DFT results

Crystal  Space group  System  Method  Remark  Result  experiment
Cu2 Mn1 S4 Ti1  Fmm2, no. 42  -  hybrid DFT (HSE06)  -  net magnetic moment 0.00 μB/atom  -
Ge1 Hf1 Mg2 O6  R3, no. 146  R3 order with 54% unlike pairs  DFT (PBEsol)  -  volume 10.4 Å³/atom  -
Co1 Ge1 Ni3 Si3  R3, no. 146  -  SevenNet-l3i5 (machine-learned potential)  -  bulk modulus 166 GPa  -
Zr4Ir2Co  R-3m  -  DFT (r2SCAN)  -  density of states within about 0.2 eV of the Fermi level 0.525 states/eV per atom; spin polarisation near the Fermi level 31.03 %; largest spin moment on one atom 1.566 μB  -
americium(II) bromide  P2₁/c, no. 14  -  DFT (r2SCAN)  doubtful  hole mass (harmonic mean over directions) 3.793 m_e  -
WO3  Pbcn  +1.2% uniaxial strain along [001]  DFT (PBEsol)  -  volume 13.7 Å³/atom  unstrained WO3 (P21/c): volume = 13.22 Å³/atom (diffraction)
C₃H₉ClGe  P2₁/m, no. 11  at 4 GPa  DFT (LDA)  -  computed band gap 5.28 eV  -
Bi2 La1 Si1  P4/mmm, no. 123  -  hybrid DFT (HSE06)  doubtful  density of states within about 0.2 eV of the Fermi level 0.470 states/eV per atom; mean Fermi velocity 8.059 10⁵ m/s  -
Ge2 Nb1 O6  P-31m, no. 162  -  MACE-MPA-0 (machine-learned potential)  -  elastic constant C44 126.9 GPa; Poisson's ratio (Hill average) 0.274; longitudinal speed of sound in a polycrystal 7.441 km/s; transverse speed of sound in a polycrystal 4.151 km/s; elastic Debye temperature 625.1 K  -
Al12 Ni1 Pt1  P-1, no. 2  -  DFT (r2SCAN)  -  volume 15.1 Å³/atom  -
Ba1 Co1 Fe1 P2  C2, no. 5  -  DFT (r2SCAN)  -  density 5.912 g/cm³; mean distance to the nearest neighbour 2.403 Å; lattice constant a 5.300 Å; lattice constant b 15.88 Å; lattice constant c 6.824 Å; β of the conventional cell 112.8 °  -
Ag1 F1 O1  C2/m, no. 12  -  PBEsol+SOC  -  density of states within about 0.2 eV of the Fermi level 0.747 states/eV per atom  -
Cu2ZnO4  Fd-3m  -  DFT (PBEsol)  -  volume 10.2 Å³/atom  -
Al1 Fe1 Os1 Ti1  F-43m, no. 216  -  PET-OMat-S (machine-learned potential)  -  bulk modulus 201 GPa  -
sodium metaniobate  P4mm, no. 99  -  TASK  doubtful  mean electron effective mass 0.46 m_e  -
Ir1 Sb1  P6₃mc, no. 186  -  hybrid DFT (HSE06)  -  density of states within about 0.2 eV of the Fermi level 0.382 states/eV per atom; mean Fermi velocity 6.649 10⁵ m/s  -
Al1 La2 Ni1 O6  R-3, no. 148  -  DFT (LDA)  -  net magnetic moment 0.10 μB/atom  -
Cu6ZnO8  Fm-3m  -1.5% uniaxial strain along [111]  DFT (PBEsol)  -  density of states within about 0.4 eV of the Fermi level 0.472 states/eV per atom; energy relative to the unstrained cell 0.774 meV/atom; uniaxial stress, positive in tension -1.292 GPa  -
C₄H₁₂Si  Pnma, no. 62  at 8 GPa  rVV10  -  volume 6.6 Å³/atom  -
Co2 Pt5 Sn1  I4/mmm, no. 139  on the lattice of Ni5Co2Sn  DFT (LDA)  -  density of states within about 0.2 eV of the Fermi level 0.773 states/eV per atom; spin polarisation near the Fermi level -25.42 %; largest spin moment on one atom 1.329 μB  -
Ag2 Cu2 Pd5 Sn3  Imm2, no. 44  +2.4% uniaxial strain along [001], other dimensions held  hybrid DFT (HSE06)  -  density of states within about 0.4 eV of the Fermi level 0.293 states/eV per atom  -
Lu1 Mn2 Sn2  I4/mmm, no. 139  -  DFT (r2SCAN)  not the ground state  formation energy -0.24 eV/atom  -
Al1 In1 Mg1 S2 Te2  C2, no. 5  on the lattice of CdAlInS2Te2  DFT (r2SCAN)  doubtful  hole mass (harmonic mean over directions) 0.647 m_e  -
Ni1 O4 Y2  I4/mmm, no. 139  on the lattice of La2NiO4  DFT (PBEsol)  -  net magnetic moment 0.00 μB/atom  -
Sr3 Zn1  P4/mmm, no. 123  -  DFT (PBEsol)  -  density of states within about 0.2 eV of the Fermi level 0.910 states/eV per atom; mean Fermi velocity 3.463 10⁵ m/s  -
BaCaBiBr  R-3m  -3% uniaxial strain along [1-100]  PET-OMAD-S (machine-learned potential)  -  volume 38.1 Å³/atom  -
BaYCu2Si2  P-3m1  -  PET-OMat-S (machine-learned potential)  -  lowest optical phonon at the zone centre (negative if imaginary) 69.02 cm⁻¹  -
ordered Hf₀.₂₅Zr₀.₂₅Ti₀.₅PdCuGa  I-42m, no. 121  -  DFT (PBEsol)  -  volume 14.6 Å³/atom  -
Mg2 Pb5 S5 Se2  Cm, no. 8  -  DFT (r2SCAN)  -  computed smallest direct gap 1.119 eV  -
ordered LiIn₀.₅Al₀.₅S₀.₅Se₁.₅  P1, no. 1  -  DFT (r2SCAN)  -  hole mass (harmonic mean over directions) 0.702 m_e  -
Cr1 La1 Rh6  P4/mmm, no. 123  -  DFT (r2SCAN)  -  bulk modulus 185 GPa  -
C10H6Al2F4N4  C2/m  -  DFT (LDA)  -  computed band gap 3.69 eV  -